Computed values

hafnium vanadium silicide (HfVSi) (No. 62), interstitial H (Hᵢ)
functional: r2SCAN
remark: in a cell of 24 atoms
H binding energy (one added atom): 0.57 eV
V(host + one H atom) − V(host): 0.8 Å^3

lithium copper indium sulfide (LiCu₇In₈S₁₆) (No. 82)
functional: r²SCANh
E_f: -0.74 eV atom⁻¹

Pd9GaSn2 (I4mm), interstitial Cl
functional: r2SCAN
V(host + one Cl atom) − V(host): 31.7 Å^3
change in total magnetic moment of the cell on adding one Cl atom: 0.00 μ_B

La3Te4 (I-43d)
functional: r²SCAN+rVV10
G: 25 GPa
E: 66 GPa

titanium niobium silver carbide (Ti₇Nb₈AgC₁₆) (No. 2)
functional: r2SCAN
ρ: 6.57 g/cm^3
energy above the convex hull of competing phases: 176 meV per atom
E_coh: 7.13 eV atom⁻¹
D(E_F): 0.32 per eV per atom

Sr2Au3Bi (Imm2)
functional: r2SCAN
average energy of a set of vacancies: 0.93 eV

scandium iron boride (Sc₃Fe₇B₂) (No. 166), (01-15) face
functional: r2SCAN
E_surf: 2.31 J m⁻²

C40 VSi₂ (No. 181)
functional: revTPSS
mean atomic volume: 12.4 Å3/atom
lab value: volume 12.82 Å³/atom (diffraction)